Calculated properties

Calculations on F$_3$Li$_2$Na (P2/m) (-1% biaxial strain in the (010) plane) with PET-MAD-S 1.6 (machine-learned potential) yield a volume per atom of 9.5 A^3/atom. With PBE, we obtain for N$_2$ScY (C2/m) a volume per atom of 13.2 A^3/atom. Calculations on NaInV2O6 (C2/c) with PBE+U yield a volume per atom of 16.3 A^3/atom. With PBE+D3(BJ), we obtain for Al$_4$As$_3$P (Pmm2) a volume per atom of 22.1 A^3/atom. With PET-MAD-S 1.6 (machine-learned potential), we obtain for Sr2ZrHfO6 (Amm2) a volume per atom of 14.1 A^3/atom. With rigid-ion Morse (force field), we obtain for CoMn$_2$O$_3$ (P$\bar{3}$m1) (remark: doubtful: it relaxed to a cell whose proportions differ from the given one's by over 8%) a volume per atom of 10.5 A^3/atom. Measurements on N4Si3 (P63/m) find a volume of 10.40 Å³/atom (295 K, diffraction). Calculations on γ-N$_4$Si$_3$ (Fd$\bar{3}$m) with CHGNet 0.3.0 (machine-learned potential) yield a volume per atom of 8.4 A^3/atom. With PBEsol, we obtain for C$_5$Cr$_2$Ta$_2$Ti (I4/mmm) a volume per atom of 9.9 A^3/atom. With PET-MAD-S 1.6 (machine-learned potential), we obtain for CrMoO$_{12}$W$_2$ (Imm2) (at 16 GPa) a volume per atom of 12.3 A^3/atom. With PBE, we obtain for N$_5$Sc$_4$Y (C2/m) (-1.5% biaxial strain in the (010) plane) a volume per atom of 11.9 A^3/atom. Calculations on N$_2$RuTa (P$\bar{6}$m2) with rev-vdW-DF2 yield a volume per atom of 10.6 A^3/atom. With rev-vdW-DF2, we obtain for SSe$_3$W$_2$ (Pm) a volume per atom of 20.0 A^3/atom. With LDA, we obtain for Cu$_2$Ir (I4/mmm) (-1.5% biaxial strain in the (110) plane) a volume per atom of 11.9 A^3/atom. With PBE, we obtain for Hf$_3$O$_8$Sn (C2/m) a volume per atom of 12.7 A^3/atom. In experiments on unstrained AgAsSr (P63/mmc), the volume is 24.55 Å³/atom (diffraction). Calculations on AgAsSr (P6$_3$/mmc) (+2.4% uniaxial strain along [1-100]) with r2SCAN yield a volume per atom of 25.2 A^3/atom. With SevenNet-0 (machine-learned potential), we obtain for Ge$_3$Si$_{11}$ (Imm2) (-1.5% uniaxial strain along [100]) a volume per atom of 20.9 A^3/atom.